{"formula": "K2VBr6", "case": "(111) film, about 12 Å thick (on the ordered crystal's own axes), with Rb for the outermost K", "xc": "r²SCAN", "workfunction [eV]": 5.77}
{"formula": "ZrTaIr6", "sg": "#123", "xc": "HISS", "DOS near EF (about ±0.4 eV) [states/eV per atom]": 0.288}
{"formula": "CoAsS", "sg": "Pmn21", "case": "Cl substituting for S, 1 in 8", "xc": "r²SCAN", "DOS near EF (about ±0.4 eV) [states/eV per atom]": 0.346}
{"formula": "Au2In3Sn", "sg": "P-4m2", "xc": "HSE", "DOS near EF (about ±0.4 eV) [states/eV per atom]": 0.306}
{"formula": "VNi2Ga (100) surface", "sg": "#139", "case": "5.9 Å thick", "xc": "PBEsol+DMFT", "max. long-lived d moment (PM state) [Bohr magnetons]": 1.531, "maximum equal-time d-shell moment [Bohr magnetons]": 2.391, "quasiparticle mass enhancement": 2.265}
{"formula": "cadmium monosulfide (CdS)", "sg": "#160", "xc": "Stillinger-Weber (force field)", "cell volume per atom [Å3/atom]": 24.8, "lab value": "CdS (F-43m): volume 24.81 Å³/atom (diffraction)"}
{"formula": "Li2AlBS4", "sg": "#82", "xc": "SCAN+rVV10", "computed largest spacing between adjacent energy levels near the Fermi level [eV]": 3.453, "computed energy gap between occupied and unoccupied states [eV]": 3.453}
{"formula": "TaMoB", "case": "thin film exposing the (001) face, about 8 Å thick, orientation given in the ordered crystal's axes, with nickel in place of the outermost molybdenum", "xc": "HSE", "DOS near EF (about ±0.2 eV) [states/eV per atom]": 0.560}
{"formula": "ordered LaNiGe0.5Si0.5 (11-20) surface", "sg": "#187", "case": "8.1 Å thick", "xc": "HSE", "remark": "doubtful: it includes the strain energy of another functional's geometry", "surface energy per unit area [J/m^2]": 1.37}
{"formula": "PdNiSn2 (10-10) surface", "sg": "#164", "case": "6.9 Å thick", "xc": "r²SCAN", "surface energy per unit area [J/m^2]": 1.07}
{"formula": "ScHfAg", "sg": "#62", "xc": "r²SCAN", "cell volume per atom [Å3/atom]": 20.8}
{"formula": "Mg6Ga5Al (001) surface", "sg": "#71", "case": "19.2 Å thick", "xc": "SCAN+rVV10", "remark": "doubtful", "DOS near EF (about ±0.2 eV) [states/eV per atom]": 0.377}
{"formula": "AgBiW2O8", "sg": "I-4", "case": "neutral Li interstitial, 24-atom cell", "xc": "GGA-PBEsol", "remark": "doubtful: the cell isn't fully relaxed", "computed largest spacing between adjacent energy levels near the Fermi level [eV]": 2.154, "computed energy gap between occupied and unoccupied states [eV]": 0.000}
{"formula": "Mo2SeTe3", "sg": "Pm", "case": "sheet, 1 layer", "xc": "r2SCAN+rVV10+SOC", "remark": "doubtful: it includes the strain energy of another functional's geometry", "formation energy from the elements [eV atom⁻¹]": -0.31}
{"formula": "Zr3Nb2CN4", "sg": "#8", "case": "titanium substituting for niobium (next to 3 C and 3 N), site fraction 1/6", "xc": "DFT-LDA", "DOS near EF (about ±0.4 eV) [states/eV per atom]": 0.349}
{"formula": "Hf2PdSi2 (100) surface", "sg": "#71", "case": "3.8 Å thick", "xc": "GGA-PBEsol", "DOS near EF (about ±0.2 eV) [states/eV per atom]": 0.972}
{"formula": "BaZn3Al4", "sg": "P4/mmm", "case": "Pb substituting for Al, 1 in 16", "xc": "GGA-PBEsol", "substitution energy [eV]": 0.38}
{"formula": "NaLiMn3Te4", "sg": "#8", "xc": "PET-OMat-S (machine-learned potential)", "transverse acoustic velocity vT in polycrystalline form [km/s]": 1.307, "Debye temperature from elastic constants [K]": 140.4}
{"formula": "plumbic oxide (PbO2)", "sg": "#62", "case": "cobalt substituting for lead, site fraction 1/8", "xc": "GGA-PBEsol", "substitution energy [eV]": 0.74}
{"formula": "LaYIrZn", "sg": "F-43m", "case": "Lu substituting for La, 1 in 8", "xc": "HSE12s", "DOS near EF (about ±0.4 eV) [states/eV per atom]": 0.459}
{"formula": "ErPt2", "sg": "Fd-3m", "case": "Zr substituting for Er, 1 in 8", "xc": "HSE", "remark": "not the ground state", "degree of spin polarisation around EF [%]": -0.96, "maximum spin magnetic moment on a single atom [Bohr magnetons]": 3.042}
{"formula": "ordered WSe1.75S0.25", "sg": "#8", "xc": "DFT-LDA", "computed bandgap energy [eV]": 0.92}
{"formula": "Zr5Sb3Se", "sg": "#193", "case": "phosphorus substituting for selenium, site fraction 1/4", "xc": "r2SCAN+rVV10+SOC", "remark": "doubtful: it includes the strain energy of another functional's geometry", "substitution energy [eV]": -0.46}
{"formula": "RuAl8 (001) surface", "sg": "#139", "case": "7.8 Å thick", "xc": "HSE12s", "remark": "doubtful", "DOS near EF (about ±0.2 eV) [states/eV per atom]": 0.278}
{"formula": "Sr2ZnAl3 (010) surface", "sg": "#8", "case": "4.7 Å thick", "xc": "r²SCAN", "workfunction [eV]": 3.14}
{"formula": "H6AlO4I", "sg": "#15", "case": "silicon substituting for aluminum, site fraction 1/4", "xc": "r²SCAN", "remark": "doubtful", "lattice parameter b [Å]": 13.95}
{"formula": "Ti6IrPd", "sg": "Pm-3", "case": "neutral Pd vacancy, 32-atom cell, from the pure elements", "xc": "r2SCAN+SOC", "formation enthalpy [eV]": 4.26}
{"formula": "Sr2AgSbO6", "sg": "#87", "xc": "r²SCAN", "bulk modulus K [GPa]": 126}
{"formula": "Sr2Cu3ZnSn4", "sg": "#115", "case": "neutral zinc antisite on the tin site (site 3 of 3), 30-site supercell, all Δμ = 0 relative to the elemental phases", "xc": "PET-OMat-S (machine-learned potential)", "formation enthalpy [eV]": 0.61}
{"formula": "RuCu3Al8", "sg": "#221", "case": "iron substituting for aluminum, site fraction 1/32", "xc": "GGA-PBEsol", "substitution energy [eV]": 1.53}
{"formula": "K2NiF4-type calcium orthosilicate", "sg": "#139", "case": "antimony substituting for calcium, site fraction 1/10", "xc": "B3PW91", "remark": "doubtful: the run may have ended in a false, metastable or unconverged electronic or spin state", "computed largest spacing between adjacent energy levels near the Fermi level [eV]": 3.653, "computed energy gap between occupied and unoccupied states [eV]": 0.000}
{"formula": "Ag2BiSbO2S2", "sg": "#74", "xc": "DD-r2SCANH", "computed bandgap energy [eV]": 1.12}